We ran PBE+D3(BJ) on Sb2STe2 [#160] and found that its K0 is 42 GPa.
When wurtzite GaAs [P63mc] is calculated with GFN1-xTB (tight binding), the K0 is 54 GPa. In the lab, GaAs (F-43m) shows a bulk modulus of 75.4 GPa (single crystal, 298 K, from single-crystal elastic constants).
When GaAl2ScO6 [#146] is calculated with SevenNet-0 (machine-learned potential), the K0 is 205 GPa.
We ran PET-OMAD-S+D3(BJ) (machine-learned potential) on CsPbBrCl2 [Pmn21] and found that its K0 is 20 GPa.
When Si6SnGe5 [#157] is calculated with GFN1-xTB (tight binding), the K0 is 77 GPa.
When Sn3Ge2Si [#156] is calculated with SevenNet-l3i5 (machine-learned potential), the K0 is 55 GPa.
When ordered AuAl1.25Ga0.75 [#215] is calculated with r2SCAN, the K0 is 113 GPa.
When ordered Ge0.5Si3.5C [#8] is calculated with PET-OMAD-S (machine-learned potential), the K0 is 116 GPa.
When RuCuBaAs2 [#119] is calculated with MACE-MPA-0 (machine-learned potential), the K0 is 60 GPa.
When Sc3HfN4 [#221] is calculated with PET-MAD-S 1.6 (machine-learned potential), the K0 is 223 GPa.
When FeCo3 [C2/c] is calculated with MEAM (force field), the K0 is 200 GPa.
We ran r2SCAN on tetragonal WBaO4 and found that its K0 is 63 GPa. As measured, it has a bulk modulus of 52 GPa (scheelite, 300 K, powder x-ray diffraction under pressure).